Calculated properties

DFT (PBEsol) predicts that a (100) film of SnGeO4 (about 10 Å thick ({110} on the underlying tetragonal axes), with S for the outermost O) has an E_vac − E_F of 5.8 eV.
DFT (r2SCAN) gives KCuH3 (No. 140) an a-axis lattice constant of 5.800 Å and a c-axis lattice parameter of 6.925 Å.
PBEsol+U predicts that sodium tungstate (No. 227) has a mean clamped-ion dielectric constant of 2.859, a n_avg (long-wavelength limit, mean over directions) of 1.691 and an optical anisotropy Δn (n_e − n_o) of 0.000. Measurements on Na2WO4 (Fd-3m) find a refractive index of 1.679 (powder, at 589 nm, grain immersion).
DFT (PBEsol) gives gallium at the lead position in lead(II) fluoride (No. 71) (under +1.6% of biaxial strain in the (110) plane, 1 in 8) a maximum local spin moment of 0.343 μ_B.
PET-OMat-S (machine-learned potential) gives the AgBiS (010) surface (No. 62) (8.8 Å film) an E_surf of 0.3 J/m2.
DFT (PBEsol) gives the hexagonal sodium bismuthide (10-10) surface (No. 194) (9.4 Å film) an E_vac − E_F of 3.1 eV.
vdW-DF-cx predicts that MoNbS2Se2 (No. 187) has a density of electronic states g(E) within roughly 0.4 eV on either side of the Fermi level of 0.403 states/eV per atom.
PBE+D3(BJ) predicts that ZnIn2Te2Se2 (No. 42) (remark: doubtful) has a conduction-band effective mass of 0.08 m_0.
PBE+D3(BJ) gives sodium at the calcium position in Ca2SiCO6 (No. 155) (25% Na) a total magnetic moment per cell of 1 μ_B and a maximum local spin moment of 0.209 μ_B.
DFT (PBE) gives a neutral missing carbon atom in Ta3CN2 (No. 187) (24-atom cell) an average outward breathing displacement of the defect's nearest neighbours of 0.032 Å and a max. displacement of host atoms of 0.033 Å.
DFT (r2SCAN) gives a neutral missing bismuth atom in Bi2GeO5 (No. 36) (32-atom cell) an average outward breathing displacement of the defect's nearest neighbours of 0.403 Å and a max. displacement of host atoms of 0.869 Å.
DFT (PBE) gives RuCu4Al10 (No. 166) (remark: doubtful: it includes the strain energy of another functional's geometry) an E_form of -0.2 eV atom⁻¹.
DFT-LDA gives a freestanding sheet of W3MoS6Se2 (No. 8) (2 layers) (remark: doubtful) an ionization energy of 5.7 eV.
MACE-MPA-0 (machine-learned potential) predicts that B8As3PSb4 (No. 119) has an E_form of 0.2 eV atom⁻¹.
MACE-MPA-0 (machine-learned potential) predicts that HfWN2 (No. 187) has a mean atomic volume of 11 A^3/atom.
hybrid DFT (HSE06) gives silicon at the antimony position in a sheet of antimony(III) telluride (5.56% Si) an ionization energy of 5.2 eV.
DFT (PBE) predicts that the (11-20) surface of SiC (P63/mmc) (5.7 Å film) (remark: doubtful) has a density of electronic states g(E) within roughly 0.4 eV on either side of the Fermi level of 0.075 states/eV per atom.
PBE+D3 predicts that copper at the mercury position in wurtzite mercury sulfide (1 in 18) (remark: doubtful: it includes the strain energy of another functional's geometry) has a substitution energy of 0.8 eV.
DFT (r2SCAN) predicts that the TaVC2 (110) surface (No. 123) (6.5 Å film) (remark: doubtful: it includes the strain energy of another functional's geometry) has an E_surf of 1.5 J/m2.
PBE+D3 gives phosphorus at the tellurium position (site 1 of 4) in Cd5STe4 (No. 8) (1 in 12) a calculated largest E_g near the Fermi energy of 0.395 eV and a calculated gap between the highest occupied and lowest unoccupied levels of 0.000 eV.
DFT (r2SCAN) gives the Cd4ZnTe5 (11-20) surface (No. 160) (6.8 Å film) an E_surf of 0.3 J/m2.
PBE0@PBE predicts that quartz-type gallium arsenate has a calculated energy band gap of 5.9 eV.
DFT (r2SCAN) predicts that the calcium magnesium silicide (010) surface (No. 62) (4.4 Å film) has a calculated energy band gap of 0.0 eV. Experiment gives bulk CaMgSi (Pnma) a band gap of 0.26 eV (photoemission).
optB88-vdW gives the (111) surface of Nb (Im-3m) (6.6 Å film) a calculated energy band gap of 0.0 eV. Experimentally, bulk Nb (Im-3m) has a band gap of 0 eV (a metal, no gap).
DFT (PBE) gives the L12 VPt3 (111) surface (6.8 Å film) a density of electronic states g(E) within roughly 0.2 eV on either side of the Fermi level of 1.294 states/eV per atom, a near-E_F spin polarization of 49.55 % and a maximum local spin moment of 1.242 μ_B.
DFT (PBE) gives Ag substituting for In in Heusler LuCu2In (Fm-3m) (1 in 8) a substitution energy of 0.7 eV.
DFT (PBEsol) gives the (010) surface of Al3PAsSb (Cm) (8.2 Å film) a ⟨d_NN⟩ of 2.415 Å, a film thickness (nucleus to nucleus) of 6.998 Å and a minimum distance between any two atoms of 2.326 Å.
DFT (PBE) gives the FeSi-type ruthenium monosilicide (001) surface (No. 198) (21.3 Å film) an E_surf of 2.1 J/m2.
DFT (PBEsol) predicts that W2AlN (P63/mmc) has an a-axis lattice constant of 2.812 Å and a c-axis lattice parameter of 14.77 Å.
DFT (r2SCAN) predicts that the (11-20) surface of Y2C electride (R-3m) (7.1 Å film) has a ⟨d_NN⟩ of 2.289 Å, a film thickness (nucleus to nucleus) of 5.408 Å and a minimum distance between any two atoms of 2.280 Å.
SevenNet-l3i5 (machine-learned potential) predicts that W2MoGe2Si4 (No. 44) has an E_form of -0.3 eV atom⁻¹.
PBE+D3 predicts that a freestanding sheet of InSbSeSTe (remark: doubtful: it includes the strain energy of another functional's geometry) has a mixing energy relative to isostructural InSbSe2Te and InSbS2Te sheets of 3.667 meV/atom.